Calculated properties

Formula & Symmetry & Case & Method & Result & observed \\
\hline
monoclinic silver tetrachloroaurate & No. 12 & using the AgAuBr4 cell parameters & r2SCAN meta-GGA & calculated minimum direct energy gap 1.225 eV & - \\
hexagonal zinc polonide & No. 186 & (0001) in-plane biaxial strain of +3% & HSE06 hybrid DFT & calculated minimum direct energy gap 0.276 eV; strain energy E_s 15.01 meV per atom; mean biaxial stress (tension positive) 2.509 GPa & - \\
rock-salt caesium fluoride & No. 225 & - & GW (G₀W₀@PBE) & calculated minimum direct energy gap 8.546 eV & - \\
orthorhombic BaCu2Se2 & No. 62 & ε_biax = +3% in the (001) plane, all other strains zero & GLLB-SC & calculated minimum direct energy gap 1.478 eV & BaCu2Se2 (Pnma): optical gap 1.8 eV (roughly, at room temperature, by optical transmission and diffuse reflectance, on a polycrystal) \\
orthorhombic Cs2HfO3 & No. 63 & - & DD-RSH-CAM & calculated minimum direct energy gap 6.992 eV & - \\
C6H10Cl4N4Sn & P-1 & - & mTASK & calculated minimum direct energy gap 2.597 eV & - \\
monoclinic TlAgCdS2 & No. 13 & using the KAgCdS2 cell parameters & r2SCAN meta-GGA & calculated minimum direct energy gap 2.289 eV & - \\
monoclinic Sn2Te5 & No. 12 & - & HSE06 hybrid DFT & calculated minimum direct energy gap 0.909 eV & - \\
rhombohedral Cd6S5Te & No. 146 & uniaxial strain ∥ [1-100]: +1%, transverse dimensions constant & GW (G₀W₀@r2SCAN) & calculated minimum direct energy gap 1.854 eV & - \\
triclinic In2GaBNP3 & No. 1 & (010) in-plane biaxial strain of +1% & GW (G₀W₀@r2SCAN) & calculated minimum direct energy gap 0.698 eV & - \\
Li2ThAs2 & P-3m1 & - & DD-r2SCANH & calculated minimum direct energy gap 2.067 eV & - \\
BeCaO2 & I-42d & +0.5% biaxial strain in the (001) plane & HSE06 hybrid DFT & calculated minimum direct energy gap 6.657 eV; median of the optical transition energies 11.92 eV; strain energy E_s 0.342 meV per atom; mean biaxial stress (tension positive) 1.093 GPa & - \\
SiGe5O12 & Cm & at 3 GPa & evGW0@r2SCAN & calculated minimum direct energy gap 7.169 eV & - \\
orthorhombic ScIn2Ga2N5 & No. 44 & - & HSE06 hybrid DFT & calculated minimum direct energy gap 1.996 eV & - \\
cubic potassium chlorostannate & - & -2.25% axial strain in the [110] direction & r2SCAN meta-GGA & calculated minimum direct energy gap 2.816 eV & - \\
orthorhombic barium indium oxide & No. 46 & - & HSE06 hybrid DFT & calculated minimum direct energy gap 2.195 eV & optical gap 2.94 eV (at an unstated temperature, by diffuse reflectance spectroscopy, on a polycrystal) \\
LaAuSe & P4/nmm & - & r2SCAN meta-GGA & calculated minimum direct energy gap 1.556 eV & - \\
triclinic Zn2HgTe3 & No. 1 & +2.4% axial strain in the [001] direction & r2SCANh & calculated minimum direct energy gap 1.075 eV & - \\
monoclinic HfTiS3Se & No. 8 & using the HfZrS3Se cell parameters & rev-vdW-DF2 & calculated minimum direct energy gap 0.321 eV & - \\
orthorhombic lead tetroxide & No. 55 & ε_biax = +1% in the (001) plane, all other strains zero & HSE06 hybrid DFT & calculated minimum direct energy gap 2.661 eV; hole effective mass (harmonic mean over directions) 0.730 m0; strain energy E_s 0.759 meV per atom; mean biaxial stress (tension positive) 0.684 GPa & - \\
trigonal ScAl6BP8 & No. 156 & - & HISS+SOC & calculated minimum direct energy gap 1.834 eV & - \\
tetragonal dialuminum tritelluride & No. 109 & - & GW (G₀W₀@r2SCAN) & calculated minimum direct energy gap 3.171 eV & Al2Te3 (hexagonal, P63mc): band gap 2.3 eV \\
TlSe-type InGaTe2 & No. 140 & uniaxial strain ∥ [100]: +3%, transverse dimensions constant & r2SCAN meta-GGA & calculated minimum direct energy gap 0.185 eV & - \\
rhombohedral B5PAs3Sb & No. 160 & - & GFN1-xTB (tight binding) & calculated minimum direct energy gap 1.836 eV & - \\
rhombohedral Sc3Ga3WO12 & No. 146 & - & MN12-SX & calculated minimum direct energy gap 5.229 eV & - \\
triclinic C16H12N2O8PtS4 & No. 2 & under an applied pressure of 8 GPa & HSE06+D3(BJ) & calculated minimum direct energy gap 2.026 eV & - \\
orthorhombic GaAlPAs & No. 25 & - & M08-SO & calculated minimum direct energy gap 3.899 eV & - \\
orthorhombic AgCNSe & No. 58 & - & HSE06 hybrid DFT & calculated minimum direct energy gap 3.004 eV; median of the optical transition energies 7.674 eV & - \\
α-gallia & - & (10-10) in-plane biaxial strain of -1.2% & r2SCAN meta-GGA & calculated minimum direct energy gap 3.844 eV & unstrained Ga2O3 (corundum, R-3c): smallest direct gap 5.32 eV \\
ZnInGaSe3Te & P1 & -1.2% uniaxial strain along [100] & revM06 & calculated minimum direct energy gap 3.420 eV & - \\
Ba4Au2AsP & P2/m & - & r2SCAN meta-GGA & calculated minimum direct energy gap 0.797 eV & - \\
chalcopyrite cadmium silicon diphosphide & - & -1.6% axial strain in the [110] direction & vdW-DF-cx & calculated minimum direct energy gap 1.375 eV & unstrained CdSiP2 (chalcopyrite, I-42d): smallest direct gap 2.71 eV (90 K, thermoreflectance) \\